When W2TiMoSi4 [Pmm2] is calculated with rev-vdW-DF2, the density of states within about 0.4 eV of the Fermi level is 0.510 states/eV per atom.
When C3Ta2Ti [Pmmm, no. 47] is calculated with MS-PBEl, the density of states within about 0.4 eV of the Fermi level is 0.301 states/eV per atom.
We ran DFT (r2SCAN) on In3Mg2 [R-3m, no. 166] and found that its density of states within about 0.4 eV of the Fermi level is 0.333 states/eV per atom.
When Li replacing Pd (site 2 of 2) in Ni3Ti-type Pd3Ti (site fraction 1/36) is calculated with BEEF-vdW, the density of states within about 0.4 eV of the Fermi level is 0.701 states/eV per atom.
We ran hybrid DFT (HSE06) on In replacing Ag (site 1 of 3) in ordered BaAg2Ga1.5Al0.5 [C222, no. 21] (site fraction 1/12) (remark: doubtful: the cells may differ in a second way, such as a distortion that only some of them made, so their differences needn't come from the stated change) and found that its density of states within about 0.4 eV of the Fermi level is 0.452 states/eV per atom.
We ran mBEEF on C substituting for B in SrPt2B [P3212] (1 in 9) and found that its density of states within about 0.4 eV of the Fermi level is 0.333 states/eV per atom.
We ran DFT (PBEsol) on W replacing Mn in CrMnTiV [P4mm, no. 99] (site fraction 1/8) and found that its density of states within about 0.4 eV of the Fermi level is 1.135 states/eV per atom.
We ran optB88-vdW on Mo9NiSi6 [C2] and found that its density of states within about 0.4 eV of the Fermi level is 0.631 states/eV per atom.
When Bi3Cs4Tl [Pmm2, no. 25] is calculated with r2SCAN+SOC, the density of states within about 0.4 eV of the Fermi level is 0.413 states/eV per atom.
When CeCuGe [P63/mmc] is calculated with PBEsol+SOC, the density of states within about 0.4 eV of the Fermi level is 2.704 states/eV per atom, the largest spin moment on one atom is 0.670 μB and the largest orbital moment on one atom, in size is 0.476 μB. Experimentally, it has an ordered moment of 1.11 μB (for Ce, 1.5 K, neutron powder diffraction).
When neutral antisite Sn on the Ag sublattice (site 2 of 2) in Ag2SbSn [P2_1/m, no. 11] (supercell of 32 atoms) is calculated with hybrid DFT (HSE06), the density of states within about 0.4 eV of the Fermi level is 0.330 states/eV per atom.
We ran DFT (r2SCAN) on CaGeN [P4/nmm, no. 129] and found that its density of states within about 0.4 eV of the Fermi level is 0.159 states/eV per atom.
We ran hybrid DFT (HSE06) on a neutral Bi-on-Mg antisite in MgBi2 [C2/m] (36-atom cell) (remark: doubtful: the cells may differ in a second way, such as a distortion that only some of them made, so their differences needn't come from the stated change) and found that its density of states within about 0.4 eV of the Fermi level is 0.380 states/eV per atom.
We ran DFT (LDA) on Zn substituting for Pd in Ca4PdAg [P4/mcc] (1 in 4) and found that its density of states within about 0.4 eV of the Fermi level is 0.742 states/eV per atom.
When CsCl-type LiPb is calculated with vdW-DF, the density of states within about 0.4 eV of the Fermi level is 0.376 states/eV per atom.
We ran optB88-vdW on a neutral C monovacancy (site 2 of 3) in C5NbZr4 [R-3m, no. 166] (supercell of 30 atoms) and found that its density of states within about 0.4 eV of the Fermi level is 0.255 states/eV per atom.
We ran HISS on a neutral Si monovacancy (next to 6 Ir and 3 Ti) in IrSiTi [P31m, no. 157] (supercell of 27 atoms) (remark: doubtful: the average over energy may be far from the value at the Fermi level itself, and can even change the other way) and found that its density of states within about 0.4 eV of the Fermi level is 0.372 states/eV per atom.
We ran r2SCAN+SOC on Ag replacing W in MnP-type PW [Pnma, no. 62] (site fraction 1/16) and found that its density of states within about 0.4 eV of the Fermi level is 0.440 states/eV per atom.
We ran hybrid DFT (HSE06) on hP12-B2W [P6_3/mmc, no. 194] and found that its density of states within about 0.4 eV of the Fermi level is 0.229 states/eV per atom.
When TiMoTe4 [P-3m1] is calculated with hybrid DFT (HSE06), the density of states within about 0.4 eV of the Fermi level is 0.129 states/eV per atom.
We ran HSEsol on P replacing N (site 4 of 4) in N3Nb2Ta [P-3m1, no. 164] (site fraction 1/24) and found that its density of states within about 0.4 eV of the Fermi level is 0.154 states/eV per atom.
We ran HSE12s on SrNiCuGa [R3m] and found that its density of states within about 0.4 eV of the Fermi level is 0.461 states/eV per atom.
When a neutral Ta-on-Cu antisite in Ta4CuGa [P4/mcc] (24-atom cell) is calculated with hybrid DFT (HSE06), the density of states within about 0.4 eV of the Fermi level is 0.496 states/eV per atom.
When NbS2Se2Sn2Te2 [Cm, no. 8] is calculated with rVV10, the density of states within about 0.4 eV of the Fermi level is 0.399 states/eV per atom and the energy of mixing from NbSn2S4Se2 and NbSn2Te4Se2 in the C2/m structure is -8.508 meV/atom.
We ran DFT (PBEsol) on a neutral Pt interstitial in BMg2Pt6 [P4/mmm, no. 123] (supercell of 36 atoms) and found that its density of states within about 0.4 eV of the Fermi level is 0.482 states/eV per atom.
When CoGa2 [Fddd] is calculated with DFT (PBEsol), the density of states within about 0.4 eV of the Fermi level is 0.713 states/eV per atom.
When Fe substituting for Cu in infinite-layer SrCuO2 [P4/mmm] (1 in 8) is calculated with DFT (r2SCAN) (remark: doubtful: the cells may be in different spin or electronic states, so their differences needn't come from the stated change), the density of states within about 0.4 eV of the Fermi level is 0.085 states/eV per atom.
We ran hybrid DFT (HSE06) on TiPd2 [I4/mmm] and found that its density of states within about 0.4 eV of the Fermi level is 0.442 states/eV per atom.
When neutral antisite Te on the Ca sublattice in Ag2CaSe4Te [Imma, no. 74] (supercell of 32 atoms) is calculated with BEEF-vdW, the density of states within about 0.4 eV of the Fermi level is 0.253 states/eV per atom.
We ran DFT (r2SCAN) on Ge2Pd3PtSi2 [P4mm, no. 99] and found that its density of states within about 0.4 eV of the Fermi level is 0.259 states/eV per atom.
When Co2NbSi2Ti [Cm, no. 8] is calculated with TM, the density of states within about 0.4 eV of the Fermi level is 0.613 states/eV per atom.
When Ge4Mg7Pb [Cm, no. 8] (dopants far apart) is calculated with hybrid DFT (HSE06), the density of states within about 0.4 eV of the Fermi level is 0.189 states/eV per atom.